compound, symmetry, system, measured, functional, volume [Å³/atom]
NiAs-type IrSn, P63/mmc, "ε_[1-100] = +4.5%, uniaxial", unstrained IrSn (P63/mmc): volume 19.05 Å³/atom (diffraction), PBE, 20.1
Pt5Si6, C2/c, at 6 GPa, -, PBEsol, 15.3